Simulation summary

## SnZnTe2 (R-3m, No. 166), at 3 GPa
PBEsol results
lattice constant a: 4.127 Å
lattice constant c: 20.49 Å
density: 7.240 g/cm³
mean distance to the nearest neighbour: 2.880 Å

## SVO4F (Pnma, No. 62)
PBE+U results
lattice constant a: 7.519 Å
lattice constant b: 6.384 Å
lattice constant c: 7.509 Å

## CaZrPd4As2 (R-3m), at 2 GPa
PBEsol results
lattice constant a: 4.537 Å
lattice constant c: 22.86 Å
density: 8.637 g/cm³
mean distance to the nearest neighbour: 2.673 Å

## Ti2HgN2 (P4mm, No. 99)
PBE results
lattice constant a: 3.908 Å
density: 6.317 g/cm³
mean distance to the nearest neighbour: 2.098 Å

## MoSeTe (P-3m1, No. 164)
PBE+D3(BJ) results
lattice constant a: 3.387 Å
lattice constant c: 13.23 Å
density: 7.644 g/cm³
mean distance to the nearest neighbour: 2.597 Å

## Td-WTe2, -1.2% isotropic strain within the (001) plane
r2SCAN+D3(BJ) results
lattice constant a: 3.460 Å
lattice constant b: 6.197 Å
lattice constant c: 14.40 Å
density: 9.443 g/cm³
mean distance to the nearest neighbour: 2.737 Å
shortest distance from Te to its first shell of neighbours: 2.704 Å
expt.: WTe2 (orthorhombic Td, Pmn21): a = 3.496, b = 6.282, c = 14.073 Å (earlier experimental lattice parameter, on the paper's own axes); unstrained WTe2 (orthorhombic, Pmn21): density 9.43 g/cm³ (298 K)

## Co6HfZr2Si6 (C2/m), +0.75% uniaxial strain along [100]
PBE results
lattice constant a: 10.42 Å
lattice constant b: 3.729 Å
lattice constant c: 11.20 Å
density: 7.230 g/cm³
mean distance to the nearest neighbour: 2.368 Å
shortest distance from Si to its first shell of neighbours: 2.236 Å

## Si2N2O (Cmc2_1, No. 36), +1% isotropic strain within the (001) plane
PBEsol results
lattice constant a: 9.020 Å
lattice constant b: 5.576 Å
lattice constant c: 4.853 Å
density: 2.726 g/cm³
mean distance to the nearest neighbour: 1.675 Å
shortest distance from Si to its first shell of neighbours: 1.639 Å
expt.: Si2N2O (Cmc21): a = 8.843, b = 5.473, c = 4.835 Å (on the paper's own axes); unstrained Si2N2O (sinoite, Cmc21): density 2.84 g/cm³ (calculated density)

## TaCr5N6 (Cm), spins ferromagnetic
PBE results
lattice constant a: 7.081 Å
lattice constant b: 2.744 Å
lattice constant c: 10.94 Å
density: 8.405 g/cm³
mean distance to the nearest neighbour: 2.012 Å
β of the conventional cell: 102.5 °

## NaLaZr2O6 (P4/mmm, No. 123), at 4 GPa
PBE results
lattice constant a: 4.071 Å
lattice constant c: 8.314 Å
density: 5.307 g/cm³
mean distance to the nearest neighbour: 2.208 Å
shortest distance from La to its first shell of neighbours: 2.720 Å
longest distance from La to its first shell of neighbours: 2.879 Å

## CuAlTi2O6 (R3), -1.2% biaxial strain in the (0001) plane
r²SCAN results
lattice constant a: 4.954 Å
lattice constant c: 13.60 Å
density: 4.866 g/cm³
mean distance to the nearest neighbour: 1.889 Å
shortest distance from Al to its first shell of neighbours: 1.883 Å
longest distance from Al to its first shell of neighbours: 1.959 Å

## Au4Pb2P3Sb (Cm), -2% uniaxial strain along [100]
PBEsol results
lattice constant a: 11.38 Å
lattice constant b: 3.391 Å
lattice constant c: 11.74 Å
density: 10.39 g/cm³
mean distance to the nearest neighbour: 2.422 Å
shortest distance from Au to its first shell of neighbours: 2.276 Å

## SbAuS3 (R3c, No. 161), at 0.5 GPa
PBEsol results
lattice constant a: 6.703 Å
lattice constant c: 17.18 Å
density: 6.182 g/cm³
mean distance to the nearest neighbour: 2.510 Å
mean distance from the Au site to its 6 nearest neighbours: 2.493 Å

## NiPt6Si (P4/mmm, No. 123)
PBEsol results
lattice constant a: 3.851 Å
lattice constant c: 7.635 Å
density: 18.43 g/cm³
mean distance to the nearest neighbour: 2.707 Å

## CoNi3Ge4 (Pm), -1.2% biaxial strain in the (001) plane
PBEsol results
lattice constant a: 5.252 Å
lattice constant b: 3.330 Å
lattice constant c: 5.887 Å
density: 8.477 g/cm³
mean distance to the nearest neighbour: 2.310 Å
shortest distance from Ge to its first shell of neighbours: 2.296 Å

## HfGeO4 (Cmmm, No. 65), +2% isotropic strain within the (001) plane
LDA results
lattice constant a: 6.583 Å
lattice constant b: 6.707 Å
lattice constant c: 2.987 Å
density: 7.935 g/cm³
mean distance to the nearest neighbour: 1.942 Å
shortest distance from O to its first shell of neighbours: 1.915 Å

## CuAu-ordered Ga0.5Al0.5N (P-4m2, No. 115), -0.5% isotropic strain within the (110) plane
PBE results
lattice constant a: 3.168 Å
lattice constant c: 4.440 Å
density: 4.647 g/cm³
mean distance to the nearest neighbour: 1.919 Å
shortest distance from Ga to its first shell of neighbours: 1.965 Å
longest distance from Ga to its first shell of neighbours: 1.965 Å

## Suzuki phase Na6MnCl8
PBE results
lattice constant a: 11.30 Å
density: 2.192 g/cm³
mean distance to the nearest neighbour: 2.706 Å
expt.: a = 11.227 Å (Mg6MnO8 type, powder, 300 K, X-ray and neutron diffraction)

## Fe2PtNi2 (Cm, No. 8), +1.5% isotropic strain within the (001) plane
PBEsol results
lattice constant a: 8.548 Å
lattice constant b: 2.643 Å
lattice constant c: 6.266 Å
density: 11.79 g/cm³
mean distance to the nearest neighbour: 2.477 Å
shortest distance from Ni to its first shell of neighbours: 2.439 Å

## Hg2PF (R3m, No. 160)
PBEsol results
lattice constant a: 4.218 Å
lattice constant c: 18.00 Å
density: 8.104 g/cm³
mean distance to the nearest neighbour: 2.456 Å

## DyTbMn8C2 (P6/mmm)
PBE results
lattice constant a: 5.152 Å
lattice constant c: 6.794 Å

## Fe2CoNi (P4/mmm)
PBEsol results
lattice constant a: 2.875 Å
density: 8.672 g/cm³
mean distance to the nearest neighbour: 2.427 Å

## CrFeO3 (R32, No. 155)
PBE results
lattice constant a: 5.024 Å
lattice constant c: 13.69 Å
density: 5.187 g/cm³
mean distance to the nearest neighbour: 1.957 Å
expt.: CrFeO3 (R-3c): density 5 g/cm³

## ordered Zr0.25Ti0.75O2 (C222, No. 21), -2.4% isotropic strain within the (100) plane
PBEsol results
lattice constant a: 5.555 Å
lattice constant b: 9.656 Å
lattice constant c: 5.284 Å
density: 4.252 g/cm³
mean distance to the nearest neighbour: 1.935 Å
shortest distance from O to its first shell of neighbours: 1.904 Å